Simulation summary

Calculations on TlLa2Cl7 (R3) with HSE06 yield a volume of 34.6 Å³ per atom.

Calculations on Mg2H(BH4)3 (C2) with r2SCAN yield a volume of 14.9 Å³ per atom.

With PBE, we obtain for Li2Nd2CS2 (R-3m, rhombohedral) a volume of 19.0 Å³ per atom.

Experiment gives PtBi2 (Pa-3) a volume of 25.09 Å³/atom (diffraction). Calculations on cubic platinum dibismuthide with r²SCAN+rVV10 yield a volume of 25.4 Å³ per atom.

With r2SCAN, we obtain for ZnMoN2 (R3m, rhombohedral) a volume of 10.5 Å³ per atom.

With r²SCAN+U, we obtain for KBaMo2O6 (I-4m2, tetragonal) a volume of 13.0 Å³ per atom.

Calculations on Sr2CuO2I2 (I4/mmm, tetragonal) with r²SCAN+rVV10 yield a volume of 22.9 Å³ per atom.

Calculations on La3Fe2Ta2O12 (P1, triclinic) with PBE yield a volume of 13.4 Å³ per atom.

Calculations on Bi3AlO6 (R-3, rhombohedral) with r²SCAN+D4 yield a volume of 13.8 Å³ per atom.

With r2SCAN, we obtain for SmHS (P6_3/mmc, hexagonal) a volume of 16.3 Å³ per atom.

When CaIn2P2 (P63/mmc) is measured, the volume is 24.39 Å³/atom (90 K, diffraction). Calculations on CaIn2P2 (P63/mmc) with PBE yield a volume of 25.3 Å³ per atom.

Calculations on Sr2BiFeO6 (Fm-3m, cubic) with r²SCANh yield a volume of 13.2 Å³ per atom.

Calculations on PbTiF6 (Fm-3m, cubic) with r²SCAN+U yield a volume of 20.2 Å³ per atom.

With PBE, we obtain for SmPd5As (P4/mmm, tetragonal) a volume of 17.6 Å³ per atom.

Calculations on La2Mn3P4 (Ibam) with r2SCAN yield a volume of 20.0 Å³ per atom.

With r²SCAN+U, we obtain for Na3Cr5O8 (P2/m) a volume of 10.3 Å³ per atom.